Compound, Symmetry, lab value, Functional, Atomic volume [Å3/atom]
LiCaB, Pnma, -, r²SCAN, 21.1
LiNi2FeO4, I4/mmm, -, r²SCANh, 8.8
MgBiPo, R-3m, -, r²SCAN+rVV10, 35.5
LiTaWO6, R3, -, r²SCAN, 11.6
LaNiCdH2, P6_3/mmc, -, r²SCAN, 14.8
Li2MnSn, Fm-3m, -, r²SCAN, 17.1
S-phase MgCuAl2, -, volume 16.55 Å³/atom (diffraction), r²SCAN, 16.2
Y2B3C5, Amm2, -, PBEsol, 9.8
Ni3Ti-type TiPt3, -, TiPt3 (P-3m1): volume 14.61 Å³/atom (diffraction), r²SCAN, 15.1
ordered Hg0.5Cd0.5I2, P-4m2, -, rev-vdW-DF2, 40.8
CaCu4Be, P-6m2, -, r²SCAN, 14.2
Ba2AgF7, P-1, -, r²SCAN+rVV10, 15.9
OsAsP, Pmn2_1, -, r²SCAN, 15.9
Rb3AuCl2, P6_3/mcm, -, r²SCAN+rVV10, 36.5
TlI3, C2/m, -, r²SCAN+rVV10, 41.9
cubic perovskite rubidium calcium hydride, -, volume 18.80 Å³/atom (diffraction), r²SCAN+rVV10, 18.1
potassium bicarbonate (KHCO3), P1, -, PBEsol, 13.0
LiPdF2, P6_3/mmc, -, r²SCAN, 10.6
MgPdCuBe, P4/nmm, -, PBEsol, 12.7
PdSn4, Ccce, volume 23.55 Å³/atom (diffraction), r²SCAN, 24.1
K2Au2SbTe, P-6m2, -, r²SCAN+rVV10, 30.8
ThAu2P2, I41/amd, -, r²SCAN, 22.0
KLiZnS2, I-4m2, -, r²SCAN, 20.6
Hf2NiIr5, P4/mmm, -, r²SCAN, 14.9
Li3Y2Co9O18, C2/m, -, r²SCAN, 9.8
silicon disulfide (SiS2), P-4m2, SiS2 (I-42d): volume 21.34 Å³/atom (diffraction), r²SCAN, 22.3
lithium borohydride (LiBH4), P4_2/mnm, -, rev-vdW-DF2, 8.0
NaMgBO3, C2/m, "NaMgBO3 (C2/c): volume 10.02 Å³/atom (295 K, diffraction)", r²SCAN+rVV10, 12.6
Na2ZnGeSe4, Pc, -, r²SCAN+rVV10, 24.9
rhenium sulfide selenide (ReSeS), F-43m, -, r²SCAN, 19.0
WMo2Te6, R3m, -, HSE06+D3, 23.5
Zr3Nb5Se, Cmcm, -, r²SCAN, 19.4